compound  space group  measured  theory  E_f [eV per atom]
fluorite-type LaH2  Fm-3m  formation enthalpy = -207.5 kJ/mol, or -0.7169 eV/atom  optB86b-vdW  -0.67
LiNO3  R-3c  formation enthalpy = -483.1 kJ/mol, or -1.001 eV/atom (298 K)  DFT (PBEsol)  -1.09
Heusler Pd2HfAl  Fm-3m  -  MS2  -0.83
orthorhombic SrTa2O6  #62  -  revPBE  -2.87
filled skutterudite EuRu4Sb12  -  -  revPBE  -0.28
tetragonal Pb4Ga4GeS12  #114  -  MS2  -0.63
orthorhombic Co2Si  #62  formation enthalpy = -115 kJ/mol (298 K)  BEEF-vdW  -0.39
hexagonal VSi2  -  formation enthalpy = -30 kcal/mol (298 K)  AM05  -0.65
EuPO4  P21/c  formation enthalpy = -1870 kJ/mol (powder, 298 K, oxide melt solution calorimetry)  HSE06+D3  -2.97
Ca12Al14O33  I-4  Ca12Al14O33 (I-43d): formation enthalpy = -19374 kJ/mol, or -3.4034 eV/atom (298 K)  vdW-DF3-opt2  -3.23
CsCl-type ScAg  -  formation enthalpy = -52.5 kJ/mol  DFT (PBEsol)  -0.31
cubic pyrochlore AgSbO3  -  -  RPBE  -0.82